{"formula": "ordered GeS₀.₅Se₀.₅", "sg": "R-3m", "xc": "DFT (PBEsol)", "remark": "without LO-TO splitting", "maximum zone-center phonon frequency (no LO-TO splitting) [1/cm]": 199}
{"formula": "AlSc₃GeO₈", "sg": "Cm", "xc": "DFT (PBEsol)", "remark": "without LO-TO splitting", "maximum zone-center phonon frequency (no LO-TO splitting) [1/cm]": 729}
{"formula": "RhNaS₂", "sg": "P-3m1", "case": "ε = +2% along [11-20], all other strain components zero", "xc": "DFT (r2SCAN)", "remark": "without LO-TO splitting", "maximum zone-center phonon frequency (no LO-TO splitting) [1/cm]": 320}
{"formula": "CsCl-type InRh", "sg": "Pm-3m", "case": "-3% (001) biaxial strain, out-of-plane dimension fixed", "xc": "DFT (PBEsol)", "remark": "without LO-TO splitting", "maximum zone-center phonon frequency (no LO-TO splitting) [1/cm]": 212}
{"formula": "PbTe", "sg": "P63/mmc", "xc": "DFT (r2SCAN)", "remark": "without LO-TO splitting", "maximum zone-center phonon frequency (no LO-TO splitting) [1/cm]": 101, "measured": "PbTe (Fm-3m): highest zone-centre phonon = 31.69 cm⁻¹ (300 K, zone-centre TO phonon)"}
{"formula": "ZnMoO₄ (zinc molybdenum oxide)", "sg": "P2₁/c", "xc": "DFT (PBEsol)", "remark": "without LO-TO splitting", "maximum zone-center phonon frequency (no LO-TO splitting) [1/cm]": 998, "measured": "ZnMoO4 (P2/c): highest zone-centre phonon = 878 cm⁻¹ (powder, FT-Raman)"}
{"formula": "ordered K₀.₅Li₀.₅F", "sg": "R-3m", "xc": "DFT (r2SCAN)", "remark": "without LO-TO splitting", "maximum zone-center phonon frequency (no LO-TO splitting) [1/cm]": 866}
{"formula": "NiBa", "sg": "P6₃/mmc", "xc": "hybrid DFT (HSE06)", "remark": "without LO-TO splitting", "maximum zone-center phonon frequency (no LO-TO splitting) [1/cm]": 208}
{"formula": "AgCu₃LuMg", "sg": "R3m", "case": "cell parameters taken from MgScCu₃Ag", "xc": "DFT (PBEsol)", "remark": "without LO-TO splitting", "maximum zone-center phonon frequency (no LO-TO splitting) [1/cm]": 300}
{"formula": "ThSiSe", "sg": "I4/mmm", "case": "+4.5% shear strain between [110] and [001]", "xc": "PET-MAD-S 1.6 (machine-learned potential)", "remark": "without LO-TO splitting", "maximum zone-center phonon frequency (no LO-TO splitting) [1/cm]": 288}
{"formula": "hR24-tungsten triboride", "xc": "DFT (r2SCAN)", "remark": "without LO-TO splitting", "maximum zone-center phonon frequency (no LO-TO splitting) [1/cm]": 976}
{"formula": "PtTiGe", "sg": "P6₃/mmc", "xc": "DFT (PBEsol)", "remark": "without LO-TO splitting", "maximum zone-center phonon frequency (no LO-TO splitting) [1/cm]": 247}